Task: estimate the mBEEF result for intermetallic IrPt<sub>3</sub>Rh<sub>4</sub> [R-3m].
Answer: electronic DOS in a window of about ±0.2 eV centered on the Fermi energy 1.337 states/eV per atom

Q: What does r²SCAN give for intermetallic AuAgAl<sub>2</sub> [P4/mmm]?
A: The ρλ figure of merit for c-axis transport is 19.11 10⁻¹⁶ Ω m².

Q: What does r²SCAN+D3(BJ) give for magnesium iodide (MgI<sub>2</sub>) [P6<sub>3</sub>mc] (remark: doubtful: two programs disagree under rev-vdW-DF2)?
A: The lattice thermal conductivity κ<sub>L</sub> along c at room temperature is 0.470 W/m·K.

Task: estimate the r²SCAN result for lutetium gallium nitride (Lu<sub>3</sub>GaN) [Pm-3m].
Answer: enthalpy of formation -1.13 eV atom⁻¹

Task: estimate the MACE-MPA-0 (machine-learned potential) result for potassium strontium bismuth iodide (KSrBiI<sub>6</sub>) [P312].
Answer: c<sub>44</sub> 2.67 GPa, ν<sub>H</sub> 0.349, polycrystalline P-wave velocity 1.703 km s⁻¹, transverse elastic wave velocity in the polycrystal 0.819 km s⁻¹ and Debye temperature derived from elastic moduli 73.84 K

Task: estimate the PET-OMat-S (machine-learned potential) result for intermetallic LaAuSn [P6<sub>3</sub>mc] ((0001) plane strained biaxially by -1%).
Answer: E<sub>strained</sub> − E<sub>unstrained</sub> 2.209 meV atom⁻¹ and mean in-plane normal stress in the tension-positive convention -1.343 GPa

Q: What does r²SCAN give for Hg<sub>6</sub>S<sub>3</sub>SeTe<sub>2</sub> [C2/m]?
A: The computed energy band gap is 0.00 eV.

In experiments on unstrained WS2 (hexagonal 2H, P63/mmc), a = 3.153, c = 12.343 Å (powder, 300 K, X-ray PDF refinement). In experiments on unstrained WS2 (tungstenite, hexagonal, P63/mmc), the density is 7.5 g/cm³ (283 K).
Q: What does r²SCAN+D3(BJ) give for 2H-tungsten disulphide (uniaxially strained by +1% along [11-20])?
A: The unit-cell parameter a is 3.171 Å, the lattice parameter c is 12.38 Å, the density ρ is 7.592 g/cc, the average nearest-neighbour interatomic distance is 2.402 Å, the shortest S nearest-neighbour distance is 2.402 Å and the longest S bond length in the first coordination shell is 2.411 Å.

Q: What does WC give for intermetallic IrRh<sub>2</sub>Pt [I-4m2] (remark: doubtful: it includes the strain energy of another functional's geometry)?
A: The enthalpy of formation is 0.00 eV atom⁻¹.

Q: What does GGA-PBEsol give for ruthenium copper platinum oxide (Ru<sub>2</sub>CuPtO<sub>8</sub>) [Immm]?
A: The electronic DOS in a window of about ±0.4 eV centered on the Fermi energy is 0.637 states/eV per atom.

Task: estimate the GGA-PBEsol result for FrPtClF<sub>5</sub> [Cm] (remark: doubtful: the cell and its end members may not have kept one structure).
Answer: formation energy referenced to the R-3m phases of FrPtF<sub>6</sub> and FrPtCl<sub>6</sub> -4.861 meV atom⁻¹

Q: What does r²SCAN give for barium lead oxide (BaPb<sub>3</sub>O<sub>4</sub>) [I4mm] (remark: doubtful: it relaxed to a cell whose proportions differ from the given one's by over 8%)?
A: The electron band mass is 0.71 m_e.

Q: What does HSE give for intermetallic MgCu<sub>4</sub>Tl [F-43m]?
A: The bulk modulus B is 87 GPa.

Q: What does GGA-PBEsol give for AuCNS [Pnnm]?
A: The enthalpy of formation is 0.44 eV atom⁻¹.

Q: What does HSE give for K4OBrI [I4mm]?
A: The computed direct band gap is 2.342 eV.

Task: estimate the HSE result for intermetallic Mg<sub>2</sub>NbPd<sub>3</sub> [P4/mmm].
Answer: c<sub>33</sub> 165.7 GPa, c<sub>44</sub> 79.92 GPa, ν<sub>H</sub> 0.289, polycrystalline P-wave velocity 5.105 km s⁻¹, transverse elastic wave velocity in the polycrystal 2.783 km s⁻¹ and Debye temperature derived from elastic moduli 368.8 K

Q: What does r²SCAN give for Tl<sub>2</sub>AsPF<sub>8</sub> [C2]?
A: The frequency of the highest optical mode at Γ in the computed cell is 771.3 cm⁻¹ and the formation energy referenced to the C2 phases of TlAsF<sub>4</sub> and TlPF<sub>4</sub> is 3.581 meV atom⁻¹.

Q: What does GGA-PBEsol give for calcium palladium silver phosphide (Ca<sub>2</sub>PdAgP<sub>2</sub>) [P-6m2]?
A: The ν<sub>H</sub> is 0.303, the polycrystalline P-wave velocity is 5.043 km s⁻¹, the transverse elastic wave velocity in the polycrystal is 2.682 km s⁻¹ and the Debye temperature derived from elastic moduli is 329.6 K.

Q: What does HSE give for lithium strontium orthosilicate (Li<sub>2</sub>SrSiO<sub>4</sub>) [I-42m]?
A: The cell volume per atom is 11.2 Å^3/atom.

Task: estimate the GGA-PBEsol result for ordered Sc<sub>0.5</sub>In<sub>0.5</sub>N [Pmmn].
Answer: wavenumber of the lowest-lying optical phonon at the Brillouin zone centre (negative if imaginary) 113.5 cm⁻¹, mean electronic dielectric constant ε<sub>∞</sub> 9.210 and long-wavelength index of refraction (isotropic average) 3.035

Q: What does r²SCAN give for Zr2WTa3 [R-3m]?
A: The ρλ figure of merit for c-axis transport is 9.056 10⁻¹⁶ Ω m².

Task: estimate the r²SCAN+D3(BJ) result for Cd2Sn3O8 [C2/m].
Answer: static relative permittivity 9.9

When HgAl2Se4 (I-4) is measured, the volume is 24.99 Å³/atom (diffraction).
Q: What does r²SCAN give for HgAl2Se4 [P-42m]?
A: The cell volume per atom is 26.0 Å^3/atom.

Task: estimate the AM05 result for Zr4TiNb3Ge4 [I-42m].
Answer: cell volume per atom 18.1 Å^3/atom

Q: What does PBEsol+DMFT give for trigonal WVS3Se [P3m1] (biaxially strained by +1.5% in the (0001) plane, cell otherwise fixed)?
A: The largest persistent d-electron local moment in the paramagnet is 0.542 μ_B, the max. instantaneous d moment is 1.832 μ_B and the quasiparticle mass enhancement 1/Z is 1.532.

Task: estimate the r²SCAN result for ordered Hf<sub>0.25</sub>Zr<sub>0.75</sub>O<sub>2</sub> [I-42m].
Answer: unit-cell parameter a 5.084 Å, lattice parameter c 10.44 Å, density ρ 7.137 g/cc and average nearest-neighbour interatomic distance 2.067 Å

When unstrained Ta3Sn (Pm-3n) is measured, the volume is 18.36 Å³/atom (diffraction).
Q: What does r²SCAN give for A15 Ta<sub>3</sub>Sn (uniaxially strained by -0.5% along [111])?
A: The cell volume per atom is 18.6 Å^3/atom.

Task: estimate the GGA-PBEsol result for η-AuSn<sub>4</sub> [Ccce] (uniaxially strained by +0.8% along [100]) (remark: without LO-TO splitting).
Answer: highest phonon wavenumber at q = 0 (without LO–TO splitting) 140 cm⁻¹

Q: What does PET-OMAD-S (machine-learned potential) give for indium aluminum nitride (In<sub>5</sub>AlN<sub>6</sub>) [P3m1]?
A: The enthalpy of formation is -0.20 eV atom⁻¹.

Q: What does HSE give for magnesium cyanamide (MgCN<sub>2</sub>) [R-3m] (uniaxially strained by -2.4% along [11-20])?
A: The cell volume per atom is 10.7 Å^3/atom.

Q: What does GGA-PBEsol give for ruthenium cobalt lead oxide (RuCoPbO<sub>6</sub>) [P312] (at a pressure of 2 GPa)?
A: The cell volume per atom is 11.8 Å^3/atom.

Q: What does vdW-DF2 give for VMoSe<sub>3</sub>Te [P3m1] (constrained to the TaMoSe<sub>3</sub>Te lattice)?
A: The magnetic moment is 0.17 μB/atom.